DFT results

trigonal InAl2BP4 (space group No. 156) (+1.5% uniaxial strain parallel to [0001]) was studied in PBEsol+D3(BJ), where its volume per atom equals 19 Å3/atom.

Within PET-MAD-S 1.6 (machine-learned potential), tetragonal K2ZrWO6 (space group No. 123) is found to have a volume per atom of 13 Å3/atom.

Within r2SCAN meta-GGA, chalcopyrite CuInSe2 (space group I-42d) (+1.5% biaxial strain in the (001) plane) is found to have a volume per atom of 25 Å3/atom. In experiments on unstrained CuInSe2 (I-42d), the volume is 24.30 Å³/atom (293 K, diffraction).

Within DFT (PBEsol), ZnSiO3 (space group C2/m) (-1.5% uniaxial strain along [010]) is found to have a volume per atom of 9 Å3/atom. When unstrained ZnSiO3 (C2/c) is measured, the volume is 11.05 Å³/atom (diffraction).